DFT results

- Tl3AsS4 [Pnma], structure relaxed with r2SCAN+rVV10: evGW0 calculated Eg 2.73 eV; vs observed: band gap = 1.8 eV
- CaTa4O11 [P6322]: PBE0 calculated Eg 5.92 eV; vs observed: band gap = 4.5 eV (optical transmission)
- Pr3Ga3Ge2O10S3 [P-62c]: HSE06 (remark: 4f levels left out) calculated Eg 4.57 eV
- cubic spinel Ge3N4, at the r2SCAN geometry: G0W0@PBE calculated Eg 3.38 eV